First-principles data

[PET-OMAD-S (machine-learned potential)] orthorhombic NbTi₃Si₄ (space group Pmmm): formation enthalpy = -0.6 eV/atom
[MACE-MPA-0 (machine-learned potential)] tetragonal Cd₂ZnSSe₂ (space group I4̄m2): formation enthalpy = -0.7 eV/atom
[PET-OMAD-S+D3(BJ) (machine-learned potential)] cubic Cu₃AgBr₄ (space group P4̄3m): formation enthalpy = -0.3 eV/atom
[PBEsol] tetragonal SnSrTa₂O₆ (space group P4/mmm): formation enthalpy = -2.5 eV/atom
[PBE] rhombohedral ordered K₀.₅Li₀.₅BiO₃ (space group R3m): formation enthalpy = -0.9 eV/atom
[SevenNet-l3i5 (machine-learned potential)] tetragonal Sr₂SnZrO₆ (space group P4/mmm): formation enthalpy = -2.7 eV/atom
[PET-MAD-S 1.6 (machine-learned potential)] rhombohedral Hg₂PI (space group R3m) (remark: doubtful: it includes the strain energy of another functional's geometry): formation enthalpy = -0.1 eV/atom
[PBEsol] tetragonal ordered Zn₀.₂₅Hg₀.₇₅Se₀.₂₅Te₀.₇₅ (space group P4/mmm): formation enthalpy = -0.1 eV/atom
[r²SCAN+D3(BJ)-ATM] monoclinic ordered Ta₀.₂₅Nb₀.₇₅Se₂ (space group P2/m) (remark: doubtful: it includes the strain energy of another functional's geometry): formation enthalpy = -0.8 eV/atom
[r2SCAN] orthorhombic NiAgSnSb (space group Pmn2₁) (remark: doubtful: it includes the strain energy of another functional's geometry): formation enthalpy = 0.1 eV/atom
[PBE+U] orthorhombic CrV₃O₆F₂ (space group Amm2): formation enthalpy = -2.6 eV/atom
[PBEsol] rhombohedral ordered Hg₀.₅Zn₀.₅S₀.₅Te₀.₅ (space group R3m): formation enthalpy = -0.3 eV/atom
[MACE-MPA-0 (machine-learned potential)] zircon (ZrSiO₄): formation enthalpy = -3.3 eV/atom; vs experiment: formation enthalpy = -2024 kJ/mol (298 K, NIST-JANAF thermochemical tables)
[LDA] orthorhombic ordered ScGa₀.₅Al₀.₅ (space group Cmmm): formation enthalpy = -0.6 eV/atom
[optB86b-vdW] orthorhombic GeAl (space group Cmmm): formation enthalpy = 0.2 eV/atom
[MACE-MPA-0 (machine-learned potential)] trigonal ordered Ta₀.₅Nb₀.₅P (space group P3m1): formation enthalpy = -0.6 eV/atom